First-principles data

DFT (r2SCAN) gives rhombohedral bismuth telluride a compression modulus of 20 GPa. Experimentally, Bi2Te3 (R-3m) has a bulk modulus of 32.5 GPa (alpha, rhombohedral tetradymite).
r2SCAN+U predicts that the calcium iron aluminum oxide Ca₈Fe₅Al₃O₂₀ in Pm has a compression modulus of 140 GPa.
r2SCAN+rVV10 predicts that the gadolinium aluminum oxide Gd₃AlO₆ in Cmc2₁ has a compression modulus of 152 GPa.
DFT (r2SCAN) predicts that intermetallic ZrW₇ in Im-3m has a compression modulus of 281 GPa.
DFT (r2SCAN) gives the neodymium aluminum germanide Nd₃AlGe₃ in Cmcm a compression modulus of 77 GPa.
r2SCAN+U gives SrV₂(P₂O₇)₂ in P-1 a compression modulus of 73 GPa.
r2SCAN+rVV10 gives the niobium telluride NbTe₃ in P2₁/m a compression modulus of 41 GPa.
r2SCAN+rVV10 predicts that CsSmCdSe3 in Cmcm has a compression modulus of 26 GPa.
DFT (r2SCAN) gives the scandium nickel hydride ScNiH₄ in Cmc2₁ a compression modulus of 117 GPa.
DFT (PBEsol) gives intermetallic Ti₆InBi in Amm2 a compression modulus of 116 GPa.
DFT (PBEsol) predicts that Co2Ni4Cu in R-3m has a compression modulus of 225 GPa.
DFT (r2SCAN) gives matlockite lead chlorofluoride a compression modulus of 54 GPa.
DFT (r2SCAN) gives the magnesium rhodium phosphide MgRhP in P-62m a compression modulus of 150 GPa.
DFT (r2SCAN) gives the lead palladium oxide PbPd₂O₄ in I4₁/a a compression modulus of 127 GPa.
DFT (r2SCAN) predicts that NiAs-type scandium monotelluride has a compression modulus of 67 GPa.
DFT (r2SCAN) predicts that Re7B3 in P63mc has a compression modulus of 389 GPa. Experimentally, Re7B3 (P63mc) has a bulk modulus of 390 GPa (high-pressure X-ray diffraction).
DFT (r2SCAN) gives Sc2Hg3In3 in Pmmm a compression modulus of 72 GPa.
r2SCAN+rVV10 predicts that the zirconium germanide Zr₅Ge₃ in P6₃/mcm has a compression modulus of 131 GPa.
DFT (r2SCAN) gives intermetallic HfZr₂Ni in Cmcm a compression modulus of 112 GPa.
r2SCAN+rVV10 gives thallium(I) phosphate (Tl₃PO₄) in P6₃ a compression modulus of 20 GPa.
r2SCAN+U gives the nickel palladium fluoride NiPdF₆ in R-3 a compression modulus of 50 GPa.
DFT (r2SCAN) gives full-Heusler Co₂FeAl a compression modulus of 204 GPa.
r2SCAN+D4 predicts that 2H-WTe2 in P63/mmc has a compression modulus of 38 GPa.
DFT (r2SCAN) gives La4Ga2O9 in P21/c a compression modulus of 116 GPa.